DFT results

At the GGA-PBEsol level, Fe4Co3Ni (space group Cmmm) shows a density of states within about 0.2 eV of the Fermi level of 1.041 states/eV per atom, a spin polarisation near the Fermi level of -70.44 % and a largest spin moment on one atom of 2.760 μB.

According to PW91, tetragonal sodium lithium fluoride (Na₂Li₃F₅) (space group I4/mmm) (-3% biaxial strain in the (001) plane) has an electron effective mass of 0.83 m_e.

At the GGA-PBE level, forsterite (magnesium orthosilicate) (space group Pnma) (at 2.5 GPa) shows an electron effective mass of 0.41 m_e.

At the optB86b-vdW level, hexagonal niobium lead germanide (Nb₆PbGe) (space group P6̄m2) shows a density of states within about 0.2 eV of the Fermi level of 1.090 states/eV per atom.

According to r²SCAN, rhombohedral lithium niobium selenide (LiNbSe₃) (space group R3̄c) has a formation energy of -0.87 eV/atom.

At the GGA-PBE level, TaGeSi (space group I4mm) shows a lattice constant a of 3.344 Å, a lattice constant c of 8.379 Å, a density of 9.986 g/cm³, a mean distance to the nearest neighbour of 2.733 Å, a shortest distance from Ta to its first shell of neighbours of 2.722 Å and a longest distance from Ta to its first shell of neighbours of 2.841 Å.

According to GGA-PBEsol, rhombohedral zinc (Zn) (space group R3̄m) (remark: doubtful) has a mean Fermi velocity of 13.39 10⁵ m/s.

According to revPBE, orthorhombic MgSiN2 (space group Pna21) has a volume of 11.0 Å³/atom.

According to MACE-MPA-0 (machine-learned potential), orthorhombic HfSn₂SiO₈ (space group Cmmm) has a bulk modulus of 196 GPa.

At the GGA-PBE level, rhombohedral Ag-Cu-Sn compound Ag₃Cu₃Sn₂ (space group R3m) shows a density of states within about 0.2 eV of the Fermi level of 0.240 states/eV per atom.

According to rVV10, orthorhombic cadmium germanium arsenide (CdGeAs₂) (space group Aem2) (+1.6% biaxial strain in the (100) plane, other dimensions held) has a calculated band gap of 0.00 eV. When unstrained CdGeAs2 (I-42d) is measured, the band gap is 0.57 eV.

According to MS2, Ge2As2STe4 (space group Cm) (on the lattice of Ge2In2STe4) has a calculated band gap of 0.00 eV.